DFT results

orthorhombic ZrAl2Ge [Pmm2] was studied in PBE (remark: doubtful), where its avg. Fermi velocity v_F equals 5.355 10⁵ m/s.
Within MACE-MPA-0 (machine-learned potential), InB2P3 [Imm2] is found to have an average volume per atom of 15.3 Å^3/atom.
Measurements on CdS0.5Se0.5 (alloy, P63mc) find a refractive index of 2.35 (film, transmission). trigonal ordered CdS0.5Se0.5 [P3m1] (-3.6% biaxial strain in the (0001) plane, other dimensions held) was studied in PBE (remark: doubtful), where its orientationally averaged electronic relative permittivity ε_r,∞ equals 6.901 and its n_avg (long-wavelength limit, mean over directions) equals 2.627.
hexagonal Pd8In3Sn [P-6m2] (at 12 GPa) was studied in r²SCAN, where its near-Fermi-level density of states (DOS, window half-width ≈ 0.4 eV) equals 0.340 states/eV per atom.
Within PBE, rhombohedral ordered GeS0.5Se0.5 [R-3m] is found to have a mass density of 4.980 g/cm3, a mean nearest-neighbour distance of 2.756 Å, a lattice constant a of 3.925 Å, a c lattice constant of 19.22 Å and an average Ge-site bond length (6 nearest neighbors) of 2.775 Å.
In experiments on Al0.5In0.5N (alloy, wurtzite, P63mc), the optical gap is 2.56 eV (film, sputtered on sapphire, degenerate n-type 10^20-10^21 cm-3, Burstein-Moss shifted). InAlN2 [Pmn21] (at 6 GPa) was studied in HSE03, where its calculated VBM–CBM gap equals 2.00 eV.
rhombohedral Zr3Sn3N8 [R-3m] was studied in PBE, where its average electron effective mass equals 0.43 mₑ.
tetragonal Mn2Fe2PdNi3 [P4mm] (+1.5% uniaxial strain along [001], other dimensions held) was studied in PBEsol, where its magnetic moment per atom equals 1.86 μB per atom.
Experiment gives InPS4 (I-4) at ambient pressure a = 5.623, c = 9.058 Å (diffraction). Experiment gives InPS4 (tetragonal, I-4) at ambient pressure a density of 3.177 g/cm³ (calculated from X-ray cell). Within PBE, tetragonal InPS4 [I-4] (at 2 GPa) is found to have a lattice constant a of 5.607 Å, a c lattice constant of 9.060 Å, a mass density of 3.195 g/cm3, a mean nearest-neighbour distance of 2.127 Å, a shortest P nearest-neighbour distance of 2.052 Å and a largest P–ligand distance in the first coordination shell of 2.052 Å.
Within LDA, tetragonal MoCoAl2 [P4/mmm] is found to have an average volume per atom of 12.8 Å^3/atom.
hexagonal HfSiC2 [P6_3mc] was studied in PET-OMAD-S (machine-learned potential), where its arithmetic mean of the Voigt and Reuss shear moduli equals 56.22 GPa, its E_VRH equals 151.4 GPa, its c11 equals 270.9 GPa, its c12 equals 107.4 GPa, its c13 equals 103.0 GPa and its c33 equals 320.1 GPa.
tetragonal LiAuCl2 [P4/mmm] was studied in PBE, where its average volume per atom equals 18.9 Å^3/atom.
Within PBE, rhombohedral Al2CS [R3m] (-2% biaxial strain in the (0001) plane) is found to have an average volume per atom of 15.2 Å^3/atom.
monoclinic PdAg3Cu2Sn2 [Pm] was studied in PBE (remark: doubtful: it includes the strain energy of another functional's geometry), where its enthalpy of formation equals 0.00 eV per atom.
Within BLYP+D3(BJ), hexagonal ordered CuIn0.5Ga0.5O2 [P-6m2] (+1.5% uniaxial strain along [0001]) is found to have an average volume per atom of 12.9 Å^3/atom.
trigonal RuNbN2 [P3m1] was studied in LDA, where its near-Fermi-level density of states (DOS, window half-width ≈ 0.2 eV) equals 0.400 states/eV per atom.